Simulation summary

formula, symmetry, system, lab value, theory, remark, calculated bandgap [eV]
tantalum dioxyfluoride, "P4/mmm, no. 123", +1.5% [110] uniaxial strain, "unstrained TaO2F (Pm-3m): optical gap 4.1 eV (powder, diffuse reflectance)", WC, -, 1.50
ScSbSeTe2, -, "two-dimensional (2D) nanosheet, in-plane strain: +2%, biaxial", -, HSE06, -, 1.48
TiIrCo2, "P4/mmm, no. 123", "biaxially strained by +1% in the (110) plane, cell otherwise fixed", -, optB88-vdW, -, 0.00
AuGa3, "Fm-3m, no. 225", -, -, PBE+D3(BJ), -, 0.00
MoSeTe, P-6m2, -, -, GW (G₀W₀@PBE), -, 1.01
sodium bismuthate(V), "R-3, no. 148", in the NaNbO3 lattice, unstrained NaBiO3 (R-3): band gap 2.53 eV, GLLB-SC, -, 3.63
ordered CuZnAs0.25P0.75, "P-43m, no. 215", "(001) biaxial strain, ε = +3%", -, LDA, -, 0.00
Rb5CuSe3, "P-62m, no. 189", "(11-20) biaxial strain, ε = +1%", -, r2SCAN, -, 0.61
scandium niobate, "Cmmm, no. 65", "biaxially strained by +2.4% in the (010) plane, cell otherwise fixed", "ScNbO4 (P2/c): optical gap 4.8 eV (from a fit with excitons, not a Tauc plot, at room temperature, by diffuse reflectance, on a powder)", PBE, -, 2.02
columbite calcium metaniobate, -, "biaxially strained by +1.5% in the (001) plane, cell otherwise fixed", -, PBE0@PBE, "doubtful: the step to a band edge, which was taken from another method's bands, may not hold here", 6.51
Sn2MgSe3, "P4/nmm, no. 129", -, -, LDA, -, 0.00
ordered Ba0.5Sr0.5HfO3, "Fm-3m, no. 225", -, -, PW91, -, 3.58
ordered SnS0.5Se0.5, "Cm, no. 8", -, -, HSE06@PBE, doubtful, 1.16
MgTaNbO6, "P-421m, no. 113", -, -, HSE06@PBE, -, 4.34
ordered MgGe0.5Si0.5O3, "R3, no. 146", "(0001) biaxial strain, ε = +0.5%", -, PBEsol, -, 4.47
zinc-blende cadmium selenide, "F-43m, no. 216", -, "band gap 1.7 eV (zincblende, 300 K)", GW (G₀W₀@PBE), -, 1.11